First-principles data

Within r²SCAN0+SOC, MgBi2O4 [C2/m] is found to have a calculated minimum direct energy gap of 4.321 eV.
Within HSE06, wurtzite ZnTe [No. 186] (ε_biax = -0.8% in the (10-10) plane) is found to have a V/N of 28.7 Å3/atom. As measured, unstrained ZnTe (P63mc) has a volume of 27.59 Å³/atom (diffraction).
Within rev-vdW-DF2, a sheet of AlSe (+1% biaxial strain in its plane) is found to have an elastic strain energy of 1.811 meV per atom and a mean normal membrane stress (tension positive) of 0.918 N/m.
SrHfP2O8 [No. 164] was studied in PBEsol, where its V/N equals 13.8 Å3/atom.
Within HSE06+D3, C2H6Zn [No. 14] (at 3 gigapascals) is found to have a V/N of 8.1 Å3/atom.
C28H12F4N4O2S2 [No. 2] (at 2 gigapascals) was studied in HSE06+D3, where its a-axis length equals 6.679 Å, its length of lattice vector b equals 7.658 Å, its unit-cell edge length c equals 11.33 Å, its ρ equals 1.822 g/cc, its average distance from each atom to its closest neighbor equals 1.234 Å and its shortest center-to-vertex distance in the F coordination polyhedron equals 1.325 Å. Experiment gives C28H12F4N4O2S2 (P-1) a = 7.971, b = 11.72, c = 7.066 Å (single crystal, 298 K, single-crystal X-ray diffraction, on the paper's own axes).
the tantalum tin silicide Ta3SnSi [No. 65] was studied in TM (remark: doubtful: the cell isn't fully relaxed), where its formation energy per atom equals -0.28 eV atom⁻¹.
Within BEEF-vdW, the iron nickel boride Fe2NiB [No. 82] (uniaxial [001] strain of +1%) is found to have a DOS near EF (about ±0.4 eV) of 0.837 states/eV per atom, a spin polarization near the Fermi level of -43.14 % and a maximum local spin moment of 2.322 Bohr magnetons.
Within optB88-vdW, ZrSn2S4Se2 [No. 12] (ε_biax = +3% in the (001) plane) is found to have a V/N of 25.4 Å3/atom.
Within PBEsol, the Mg-Cd-Cu-Al compound MgCdCu3Al [No. 186] is found to have a DOS near EF (about ±0.4 eV) of 0.202 states/eV per atom.
Within HSEsol, Co2Ag2Rh3 [Cm] (on the lattice of Co2Ag2Cu3) is found to have a magnetic moment per atom of 0.99 μ_B/atom.
Within PBEsol, Ni3ZnAg2Cu9 [Cm] is found to have a formation energy per atom of 0.06 eV atom⁻¹.
CeBiO2Te [No. 11] was studied in LDA (VWN), where its magnetic moment per atom equals 0.16 μ_B/atom.
BaZn2As2 [P-3m1] (-2% biaxial strain in the (0001) plane) was studied in r²SCAN-L, where its median of the energy distribution of optical transitions equals 3.406 eV, its elastic strain energy equals 6.812 meV per atom and its average in-plane stress (σxx + σyy)/2 (tensile > 0) equals -2.771 GPa.
scheelite-type BaWO4 [I41/a] (-3.6% uniaxial strain along [001]) was studied in PBEsol, where its V/N equals 16.3 Å3/atom.
Within PET-OMAD-S (machine-learned potential), the Au-In-Pb compound Au2In4Pb [No. 107] is found to have a G_Hill of 6.86 GPa, a polycrystalline Young's modulus (Hill) of 19.70 GPa, an elastic modulus C11 of 57.81 GPa, an elastic modulus C12 of 48.19 GPa, an elastic modulus C13 of 45.52 GPa and an elastic modulus C33 of 61.30 GPa.
Within SevenNet-0 (machine-learned potential), the Ta-Ir-Cd compound Ta4IrCd3 [No. 47] (remark: doubtful: it relaxed to a cell whose proportions differ from the given one's by over 8%) is found to have a bulk modulus of 190 GPa.
the lutetium lithium oxide LuLiO2 [No. 194] was studied in HSE06, where its calculated minimum direct energy gap equals 4.532 eV.
C10H12Cl2CuN4O2 [No. 2] was studied in GAM, where its magnetic moment per atom equals 0.03 μ_B/atom.
the Mn-Fe-Co-Ga compound MnFeCo4Ga2 [No. 160] (R3m ordered phase, 50% dissimilar pairs) was studied in r2SCAN, where its calculated Eg equals 0.00 eV.
the Ba-Y-Cu-Sn compound BaYCu2Sn2 [No. 164] was studied in SCAN (remark: doubtful: it includes the strain energy of another functional's geometry), where its formation energy per atom equals -0.64 eV atom⁻¹.
Within PBEsol, Ga2GeSe5 [Cmcm] is found to have a reflectance (589 nm) of 36.78 %, a refractive index at a wavelength of 589 nm of 3.414, an extinction coefficient κ (λ = 589 nm) of 1.455, a refractive index at a wavelength of 193 nm of 1.501 and an extinction coefficient κ (λ = 193 nm) of 1.679.
Within SevenNet-0 (machine-learned potential), the hafnium tantalum niobium carbide HfTa3Nb3C7 [No. 160] (at 2.5 gigapascals) is found to have a V/N of 11.4 Å3/atom.
TaSi2 [Pnma] (on the lattice of MoSi2) was studied in HSE06, where its DOS near EF (about ±0.4 eV) equals 0.309 states/eV per atom.